double perovskite Ba2CoO6W was studied in revPBE+D3, where its volume equals 13 Å³/atom. In the lab, it shows a volume of 13.30 Å³/atom (diffraction).

Within rev-vdW-DF2, B2 YAu in Pm-3m is found to have a volume of 23 Å³/atom. In experiments on YAu (Pm-3m), the volume is 22.54 Å³/atom (diffraction).

KSb5S8 in Pc was studied in PBE0, where its volume equals 28 Å³/atom.

alpha-tin monoselenide in Pnma, no. 62 was studied in MS2, where its volume equals 27 Å³/atom. As measured, SnSe (Fm-3m) has a volume of 27.27 Å³/atom (diffraction).

trigonal Bi4GeTe7 in P-3m1, no. 164 was studied in DFT (PBE), where its volume equals 35 Å³/atom.

Within rev-vdW-DF2, chalcopyrite lithium indium telluride is found to have a volume of 33 Å³/atom.

Within PBE+D3, orthorhombic LiGaS2 (lithium thiogallate) in Pna21, no. 33 is found to have a volume of 20 Å³/atom. Experiment gives it a volume of 20.01 Å³/atom (diffraction).

Within DFT (r2SCAN), hexagonal Mo3O8Zn2 in P63mc, no. 186 is found to have a volume of 11 Å³/atom. As measured, it has a volume of 11.00 Å³/atom (18 K, diffraction).

Within OFR2, cubic Mn3Si (trimanganese silicide) in Fm-3m, no. 225 is found to have a volume of 11 Å³/atom. When it is measured, the volume is 11.67 Å³/atom (diffraction).

cubic rubidium sulfide was studied in optB88-vdW, where its volume equals 38 Å³/atom. In the lab, it shows a volume of 37.31 Å³/atom (diffraction).

Within MS2, monoclinic Ga4Se7Sn in Pc, no. 7 is found to have a volume of 27 Å³/atom. Experiment gives it a volume of 26.25 Å³/atom (293 K, diffraction).

Within revPBE+D3, Ru (ruthenium) is found to have a volume of 13 Å³/atom. As measured, it has a volume of 13.57 Å³/atom (diffraction).